At the HSE level, Li2SnSe3 in Cc shows a κL along a at room temperature (HSE06, BTE) of 2.92 W m⁻¹ K⁻¹, a phononic thermal conductivity κph parallel to the crystallographic b axis at room temperature from the BTE at the HSE06 level of 2.63 W m⁻¹ K⁻¹, a lattice thermal cond. κ_latt ∥ c (T = 300 K, HSE06, Boltzmann eq.) of 4.06 W m⁻¹ K⁻¹, a phonon MFP at 50% of cumulative κL at room temperature from the HSE06 Boltzmann transport equation of 62.8 nm, a κL,avg (300 K, isotopically pure, BTE, HSE06) of 3.14 W m⁻¹ K⁻¹ and a proportion of heat-carrying phonon scattering due to 4-phonon interactions at room temperature (Peierls-Boltzmann equation, HSE06 hybrid functional) of 14.3 %.
At the r²SCAN level, manganese aluminate spinel shows a formation energy from the elements of -2.93 eV/atom. In experiments on MnAl2O4 (Fd-3m), the formation enthalpy is -2100 kJ/mol, or -3.1098 eV/atom (298 K).
At the r²SCAN+U level, Mg₂Ni₃O₈ in R3̄m shows a net magnetic moment μ of 0.00 μB per atom.
According to MPB, on r²SCAN with the gap of HSE06, RbPaO3 in Pm-3m has a minimum center-to-center spacing of two waveguides at a wavelength of 450 nm of 857 nm.
According to Boltzmann equation in r²SCAN, with Na's mass set to 87.6, sodium tellurite in P2₁/c (temperature: 300, mass of: Na, mass: 87.6) has a wave-like tunneling fraction of the lattice thermal conductivity at room temperature from the Boltzmann transport equation in r2SCAN with the mass of one element altered of 19.79 %, a 4-phonon to total scattering rate ratio τ_4ph⁻¹/τ_tot⁻¹ for heat-carrying modes with one element's mass rescaled (phonon BTE, r2SCAN, 300 K) of 18.7 %, a mean free path Λ50 at which the normalized cumulative κ_lat reaches 0.5 (r²SCAN BTE, one element's mass modified, T = 300 K) of 17.2 nm, a r2SCAN phonon thermal conductivity in the a direction at room temperature from Boltzmann transport theory with one element's mass artificially altered of 1.36 W m⁻¹ K⁻¹, a b-direction κph at room temperature from the Peierls–Boltzmann equation at the r²SCAN level, with one element assigned a different atomic mass of 1.39 W m⁻¹ K⁻¹ and a lattice thermal conductivity along the c axis at room temperature (BTE, r2SCAN, one element's mass modified) of 1.35 W m⁻¹ K⁻¹.
According to r²SCAN, Sc₃SbTe₂ in C2/c has an electron–phonon coupling constant times mean square phonon energy in r2SCAN of 104 meV² and an Allen-Dynes logarithmic average frequency ωln calculated with the r2SCAN functional of 14.7 meV.
According to r²SCAN, BaVO3 in Pm-3m has a largest site-resolved magnetic moment of 0.87 μB, a saturation magnetisation μ_0M_s of 0.19 T, a spin polarization ratio at the Fermi energy (absolute value) of 100 % and an energetic preference for ferromagnetism over the lowest-lying alternative ordering of 13 meV per magnetic atom.
According to r²SCAN+D4, La₂RhBr₂ in P3̄m1 has a net magnetic moment μ of 0.00 μB per atom.
At the r²SCAN level, half-Heusler CaAuBi shows a volume per atom of 27.4 Å3/atom. Measurements on it find a volume of 26.80 Å³/atom (diffraction).
According to r²SCAN+U, NiTiTeO₆ in P4₂nm has a volume per atom of 10.8 Å3/atom.
At the Boltzmann equation in r²SCAN+U, with Mg's mass set to 137 level, MgNi₄O₈ in R3̄m (temperature: 300, mass of: Mg, mass: 137.0) shows a mean relative phonon linewidth at room temperature (BTE, r2SCAN+U, one element's mass changed) of 0.75 %, a κC/(κP + κC) at room temperature (phonon BTE, r2SCAN+U, mass substitution on one element) of 1.92 %, a 4ph share of the total scattering rate of heat-carrying phonons at room temperature (r2SCAN+U phonon BTE, mass substitution on one element) of 4.2 % and a mean free path Λ50 at which the normalised cumulative κ_lat reaches 0.5 (r²SCAN+U BTE, one element's mass modified, T = 300 K) of 32.9 nm.
According to r²SCAN+rVV10, HfGeS₃ in Pnma has a B0 of 28 GPa.
At the r²SCAN+rVV10 level, Th2N2S in P-3m1 shows a mass per unit volume of 9.04 g/cm^3, a decomposition energy (negative if stable) of -284 meV/atom and a cohesive energy (E_coh) of 7.39 eV/atom. In experiments on it, the density is 9.04 g/cm³ (Ce2O2S type, X-ray density, X-ray diffraction).
According to r²SCAN, InGeTe in R3̄m has a mass per unit volume of 5.41 g/cm^3, a decomposition energy (negative if stable) of 40 meV/atom, a cohesive energy (E_coh) of 3.13 eV/atom and an electronic density of states at the Fermi level N(EF) of 0.01 per eV per atom.
At the Boltzmann equation in PET-MAD, on a structure that the potential relaxed and DFT didn't level, MgTe in F-43m (temperature: 300) shows a MLIP-BTE fraction of phonon thermal conductivity arising from intermode tunneling at room temperature of 1.00 %, a τ_4ph⁻¹/τ_tot⁻¹ for heat-carrying phonons at room temperature (machine-learned potential, Boltzmann equation) of 20.0 %, a MFP below which phonons contribute 50% of κ_lat at room temperature (ML potential, BTE) of 166.9 nm, a phonon thermal conductivity along a at room temperature from the BTE with MLIP force constants of 16.90 W m⁻¹ K⁻¹, a bb component of the lattice thermal conductivity tensor at room temperature (BTE with MLIP force constants) of 16.90 W m⁻¹ K⁻¹ and a κL along c at room temperature (MLIP-BTE) of 16.90 W m⁻¹ K⁻¹.
According to r²SCAN, the (001) surface of distrontium iridium tetroxide in I4/mmm has a surface energy of 0.80 J/m^2.
At the PBEsol+DMFT at 600 K with no U on the anions, paramagnetic, at long wavelengths level, brunogeierite (iron orthogermanate) shows a DMFT refractive index n in the long-wavelength limit of 2.08.
At the phonons alone in r²SCAN, at 300 K level, L12 YIn₃ shows an electron MFP at room temperature of 9.2 nm and an electron-phonon resistivity ρe-ph at room temperature of 13.45 micro-ohm cm. As measured, YIn3 (Pm-3m) has a resistivity of 8 μΩ cm (single crystal, 295 K, four-wire resistance).
According to GGA-PBEsol, TiVC2 in R-3m (wavelength: 633, thickness: 10) has a CIELAB b* of -7, a CIELAB chroma C*ab of 7, a solar absorptivity of a planar surface of 48 %, a T_vis (daylight, 10 nm thick film) of 20 %, a photon-energy span of the hyperbolic band of 0.00 eV and a difference in %R between polarizations (λ = 633 nm) of 2 points.
According to r²SCAN, the (110) surface of diniobium carbide in Pbcn has a workfunction of 3.04 eV.
According to Boltzmann equation in r²SCAN, barium yttrium oxide in Pnma has a Wigner coherence term as a fraction of the total lattice thermal conductivity at room temperature (r2SCAN, Boltzmann transport) of 7.00 %, an anisotropy factor κ_lat(max)/κ_lat(min) at room temperature from the BTE with the r2SCAN meta-GGA of 2.55, a r2SCAN BTE phonon thermal conductivity κph in the direction of poorest heat conduction at room temperature of 3.38 W m⁻¹ K⁻¹, a ⟨Γ/ω⟩ (phonon BTE, r2SCAN, 300 K) of 2.10 % and an orientationally averaged κ_lat at room temperature from r2SCAN of 5.32 W m⁻¹ K⁻¹. In the lab, it shows a thermal conductivity of 3.1 W/(m K) (orthorhombic, 298 K).
At the r²SCAN level, Fe₂CoAl in P4/nmm shows a formation energy from the elements of -0.26 eV/atom.
According to r²SCAN+rVV10, AgBiP₂S₆ in P1̄ has a mass per unit volume of 4.33 g/cm^3, a decomposition energy (negative if stable) of -11 meV/atom and a cohesive energy (E_coh) of 3.48 eV/atom.
According to r²SCAN+rVV10, SbTe₂Se₆ in C2/m has a volume per atom of 27.4 Å3/atom.
At the r²SCAN level, NdInO3 in Pnma shows a formation energy from the elements of -2.77 eV/atom.
According to r²SCAN, Th₃UN₆ in R3̄ has a net magnetic moment μ of 0.00 μB per atom.
At the HSE level, K₂Mg₃SiP₄ in Ibam shows a calculated direct band gap of 2.34 eV.
At the r²SCAN level, Cd₃Mn₂Te₅ in I4̄m2 shows a volume per atom of 33.6 Å3/atom.
According to r²SCAN, tricobalt boride in I4̄ has a formation energy from the elements of -0.10 eV/atom.
At the r²SCAN level, the (012) surface of Gd₂Cu₂As₃O in P2₁/m shows a workfunction of 4.64 eV.
At the Meep, on r²SCAN+rVV10 level, SrAu₈Bi₃ in R3m shows a contrast of the reticle's dense line/space pattern of 93.6 % and a mask-induced best-focus difference between two pitches of 10.9 nm.
According to r²SCAN, from the optical spectrum, Sc₄Zn₃Ga in R3̄m has a conduction-electron plasma energy of 3.61 eV.